Computed values

r2SCAN meta-GGA run on Sr2AuGe3 (Fmmm) finished: volume = 25.0 Å³/atom
r2SCAN meta-GGA run on HfS (P4/nmm) finished: volume = 17.5 Å³/atom
revTPSS run on YFeSi (P4/nmm) finished: volume = 17.2 Å³/atom
HSE06 hybrid DFT run on Ba2MgO3 (C2/c) finished: volume = 17.6 Å³/atom
r2SCAN+rVV10 run on Te2Se (P63mc) finished: volume = 30.5 Å³/atom
r2SCAN+rVV10 run on Ag2CdSnTe2Se2 (Fmm2) finished: volume = 30.3 Å³/atom
r2SCAN meta-GGA run on Cs6BaCl8 (Fm-3m) finished: volume = 45.6 Å³/atom
HSE06 hybrid DFT run on Y4C2F (R-3m) finished: volume = 19.1 Å³/atom
DFT (PBEsol) run on Hf2Zr2O (P4/mmm) finished: volume = 17.9 Å³/atom
r2SCAN meta-GGA run on Tb3Sb5O12 (I-43m) finished: volume = 15.8 Å³/atom
r2SCAN+rVV10 run on Cs2MgSnTe4 (I-42m) finished: volume = 38.7 Å³/atom
DFT (PBEsol) run on La7Rh3 (P63mc) finished: volume = 27.8 Å³/atom
r2SCAN+rVV10 run on Mo3Te4 (R-3) finished: volume = 25.6 Å³/atom [lab value: volume = 24.94 Å³/atom (293 K, diffraction)]
optB86b-vdW run on dithallium triselenide (P21/c) finished: volume = 29.6 Å³/atom
r2SCAN meta-GGA run on YNbNi2Sn2 (R3m) finished: volume = 19.5 Å³/atom
r2SCAN+U run on CaLa2CoO6 (P21/c) finished: volume = 12.9 Å³/atom
r2SCAN meta-GGA run on ZnSnSbP (Cc) finished: volume = 26.7 Å³/atom
r2SCAN meta-GGA run on MgHgSn2As4 (I-4) finished: volume = 28.0 Å³/atom
r2SCAN meta-GGA run on TbMn6Ge6 (P6/mmm) finished: volume = 14.6 Å³/atom
r2SCAN meta-GGA run on chalcopyrite CaGeN2 finished: volume = 13.2 Å³/atom
r2SCAN meta-GGA run on HfNb2Mo (Fm-3m) finished: volume = 18.0 Å³/atom
r2SCANh run on SrZnB2O5 (C2/c) finished: volume = 10.8 Å³/atom
r2SCAN meta-GGA run on LaNi4Pt (Cmmm) finished: volume = 14.9 Å³/atom
r2SCANh run on Cd3PI3 (Pm) finished: volume = 36.6 Å³/atom